First-principles data

Q: What does Stillinger-Weber (force field) give for ZnSe (-0.8% [001] uniaxial strain)?
A: The atomic volume is 22.7 Å³/atom.
When unstrained ZnSe (F-43m) is measured, the volume is 22.55 Å³/atom (diffraction).

Q: What does DFT (PBEsol) give for CuNiAl2 (space group Fm-3m)?
A: The atomic volume is 12.2 Å³/atom.

Task: estimate the DFT-LDA result for LaCuAs2 (space group P4/nmm).
Answer: atomic volume 19.8 Å³/atom

Task: estimate the GFN1-xTB (tight binding) result for GaAs.
Answer: atomic volume 24.1 Å³/atom
When GaAs (F-43m) is measured, the volume is 22.59 Å³/atom (diffraction).

Q: What does r²SCAN+rVV10 give for C (space group R-3m)?
A: The atomic volume is 9.0 Å³/atom.
In the lab, C (Fd-3m) shows a volume of 5.67 Å³/atom (diffraction).

Q: What does DFT (PBEsol) give for zincblende CdS (space group F-43m) ((001) plane strained biaxially by -1.2%)?
A: The atomic volume is 24.7 Å³/atom.
Measurements on unstrained CdS (F-43m) find a volume of 24.81 Å³/atom (diffraction).

Q: What does PET-OMAD-S (machine-learned potential) give for B2AlP2Sb (space group I-4m2)?
A: The atomic volume is 16.3 Å³/atom.

Task: estimate the MACE-MPA-0 (machine-learned potential) result for GePdSi (space group P4/nmm).
Answer: atomic volume 16.7 Å³/atom

Q: What does r2SCAN meta-GGA give for rutile-type SiO2?
A: The atomic volume is 7.8 Å³/atom.
In the lab, SiO2 (P42/mnm) shows a volume of 7.75 Å³/atom (diffraction).

Q: What does DFT (PBE) give for CaF2-type NiSi2 (at a pressure of 4 GPa)?
A: The atomic volume is 13.1 Å³/atom.
Measurements on NiSi2 (Fm-3m) at ambient pressure find a volume of 13.17 Å³/atom (diffraction).

Task: estimate the RPBE result for NiCu3 (space group P-6m2).
Answer: atomic volume 12.0 Å³/atom

Task: estimate the r2SCAN meta-GGA result for rocksalt ScN (space group Fm-3m) (at a pressure of 6 GPa).
Answer: atomic volume 11.1 Å³/atom
Experiment gives ScN (Fm-3m) at ambient pressure a volume of 10.94 Å³/atom (diffraction).

Q: What does r²SCAN+rVV10 give for B1 RbI?
A: The atomic volume is 49.0 Å³/atom.
Measurements on RbI (Fm-3m) find a volume of 49.21 Å³/atom (diffraction).

Q: What does DFT (PBEsol) give for BaHgO2 (space group R-3m)?
A: The atomic volume is 23.5 Å³/atom.
In the lab, BaHgO2 (P6322) shows a volume of 20.59 Å³/atom (diffraction).

Q: What does PET-MAD-S 1.6 (machine-learned potential) give for C15 TaBe2?
A: The atomic volume is 11.4 Å³/atom.

Task: estimate the r2SCAN meta-GGA result for tetragonal YC2 (space group I4/mmm) (-3% [001] uniaxial strain).
Answer: atomic volume 13.6 Å³/atom
As measured, unstrained YC2 (I4/mmm) has a volume of 13.95 Å³/atom (diffraction).

Task: estimate the DFT (PBE) result for AlBAs2 (space group R3m) ((0001) plane strained biaxially by -0.75%).
Answer: atomic volume 18.5 Å³/atom

Task: estimate the DFT (PBE) result for InN ((0001) plane strained biaxially by -0.8%).
Answer: atomic volume 16.2 Å³/atom
When unstrained InN (P63mc) is measured, the volume is 15.39 Å³/atom (diffraction).

Q: What does DFT (PBEsol) give for Al2NP (space group R-3m)?
A: The atomic volume is 11.8 Å³/atom.

Q: What does DFT (PBEsol) give for NaGaTe2 (space group I-42d)?
A: The atomic volume is 33.1 Å³/atom.

Q: What does DFT (PBE) give for HfC2 (space group P6/mmm)?
A: The atomic volume is 9.7 Å³/atom.

Task: estimate the PBE+D3(BJ) result for rutile SnO2 (space group P4_2/mnm) ((001) plane strained biaxially by +4.5%).
Answer: atomic volume 13.1 Å³/atom
In experiments on unstrained SnO2 (P42/mnm), the volume is 11.92 Å³/atom (diffraction).

Task: estimate the PET-MAD-S 1.6 (machine-learned potential) result for AlB2-type ZrB2 (space group P6/mmm) (at 10 GPa).
Answer: atomic volume 9.8 Å³/atom
In experiments on ZrB2 (P6/mmm) at ambient pressure, the volume is 10.18 Å³/atom (diffraction).

Q: What does DFT (PBEsol) give for Pt (space group Fm-3m)?
A: The atomic volume is 15.0 Å³/atom.
In the lab, it shows a volume of 15.09 Å³/atom (diffraction).

Task: estimate the r2SCAN meta-GGA result for bcc Ba (-1.2% [111] uniaxial strain).
Answer: atomic volume 64.6 Å³/atom
Measurements on unstrained Ba (Im-3m) find a volume of 62.50 Å³/atom (5 K, diffraction).

Task: estimate the Tersoff (force field) result for zincblende SiC (-2.4% [110] uniaxial strain).
Answer: atomic volume 10.2 Å³/atom
Measurements on unstrained SiC (F-43m) find a volume of 10.35 Å³/atom (diffraction).

Q: What does DFT (PBEsol) give for PtAl (space group Pnma)?
A: The atomic volume is 15.1 Å³/atom.

Task: estimate the DFT (PBEsol) result for CuAu-ordered GaAlAs2 (+1.6% [001] uniaxial strain).
Answer: atomic volume 22.9 Å³/atom

Q: What does LAK give for NiAs-type PtSn (space group P63/mmc) (at 6 GPa)?
A: The atomic volume is 20.2 Å³/atom.
As measured, PtSn (P63/mmc) at ambient pressure has a volume of 19.78 Å³/atom (diffraction).

Task: estimate the DFT (PBEsol) result for InB3N4 (space group P-43m) ((001) plane strained biaxially by +1.5%).
Answer: atomic volume 8.1 Å³/atom

Task: estimate the DFT-LDA result for SrCaFe4As4 (space group Cmmm).
Answer: atomic volume 16.0 Å³/atom

Q: What does PET-OMAD-S (machine-learned potential) give for SrHgO2 (space group R-3m)?
A: The atomic volume is 19.8 Å³/atom.
When SrHgO2 (P3221) is measured, the volume is 20.14 Å³/atom (diffraction).